formula, space group, system, method, result, observed
magnesium metagermanate ilmenite, -, -, revM06, computed width of the largest electronic gap close to E_F 8.297 eV; computed E_LUMO − E_HOMO 8.297 eV, "MgGeO3 (Pbca): optical gap 5.68 eV (polycrystal, 295 K, diffuse reflectance)"
trigonal Rb2MgFeH6, "P-3m1, no. 164", -, B1WC, computed width of the largest electronic gap close to E_F 3.255 eV; computed E_LUMO − E_HOMO 3.255 eV, -
YAlCO, P63mc, "neutral O vacancy, 32-atom cell", hybrid DFT (HSE06), computed width of the largest electronic gap close to E_F 1.334 eV; computed E_LUMO − E_HOMO 1.334 eV, -
monoclinic InGa5AlSb7, "Cm, no. 8", "neutral native aluminum interstitial, calculated in a cell of 28 atoms", r2SCAN+D4, computed width of the largest electronic gap close to E_F 0.328 eV; computed E_LUMO − E_HOMO 0.000 eV, -
β-copper tetraborate, -, "germanium substitutional on boron (site 2 of 2), 1 out of 16", r2SCAN+D3(BJ)-ATM, computed width of the largest electronic gap close to E_F 3.175 eV; computed E_LUMO − E_HOMO 0.000 eV, -
tetragonal RbKMgCl4, "I4mm, no. 107", "bismuth substitutional on magnesium, 1 out of 5", r2SCAN+D3(BJ), computed width of the largest electronic gap close to E_F 2.386 eV; computed E_LUMO − E_HOMO 1.369 eV, -
tetragonal ordered Si0.5Ge0.5, "P4_122, no. 91", "phosphorus substitutional on silicon, 1 out of 32", DFT-LDA, computed width of the largest electronic gap close to E_F 0.332 eV; computed E_LUMO − E_HOMO 0.000 eV, "Si0.5Ge0.5 (alloy, amorphous): optical gap 1.43 eV (film, hydrogenated a-Si,Ge:H, about 50 at.% Ge, magnetron sputtered, Tauc plot)"
NaCl-type lithium iodide, -, -, SCAN, computed width of the largest electronic gap close to E_F 5.034 eV; computed E_LUMO − E_HOMO 5.034 eV, "band gap 6.1 eV (rock salt, mostly low-temperature values)"
trigonal ScIn5N6, "P31m, no. 157", -, hybrid DFT (HSE06), computed width of the largest electronic gap close to E_F 1.623 eV; computed E_LUMO − E_HOMO 1.623 eV, -
magnesium metasilicate post-perovskite, -, "chromium substitutional on silicon, x_Cr = 16.7%", hybrid DFT (HSE06), computed width of the largest electronic gap close to E_F 2.486 eV; computed E_LUMO − E_HOMO 2.486 eV; net spin magnetic moment per cell 2 μB; maximum spin magnetic moment on a single atom 1.801 μB, "undoped MgSiO3 (enstatite, Pbca): band gap 8.8 eV (300 K, normal-incidence specular reflectance)"
triclinic Hg2OCl, "P-1, no. 2", -, vdW-DF-C09, computed width of the largest electronic gap close to E_F 1.921 eV; computed E_LUMO − E_HOMO 1.921 eV, -
trigonal ordered HfS0.5Se1.5, "P3m1, no. 156", -, DFT (r2SCAN), computed width of the largest electronic gap close to E_F 0.801 eV; computed E_LUMO − E_HOMO 0.801 eV, "HfS0.5Se1.5 (alloy, P-3m1): band gap 1.35 eV (300 K, optical absorption edge)"
triclinic BaCu2GeS3Se, "P1, no. 1", "neutral selenium vacancy, calculated in a cell of 32 atoms", hybrid DFT (HSE06), computed width of the largest electronic gap close to E_F 1.910 eV; computed E_LUMO − E_HOMO 1.910 eV, -
cotunnite hafnium(IV) oxide, -, -, r2SCAN+rVV10, computed width of the largest electronic gap close to E_F 3.951 eV; computed E_LUMO − E_HOMO 3.951 eV, "HfO2 (phase not stated): band gap 5.6 eV (approximate, gate dielectric)"
tetragonal GaAl5P6, "P-4m2, no. 115", "germanium substitutional on aluminum (site 3 of 3), 1 out of 20", DFT (PBEsol), computed width of the largest electronic gap close to E_F 1.222 eV; computed E_LUMO − E_HOMO 0.000 eV, -
zircon-type yttrium vanadate, -, "selenium substitutional on vanadium, 1 out of 6", BLYP, computed width of the largest electronic gap close to E_F 1.962 eV; computed E_LUMO − E_HOMO 0.000 eV, "undoped YVO4 (zircon, I41/amd): band gap 3.8 eV (single crystal, optical absorption and reflectance)"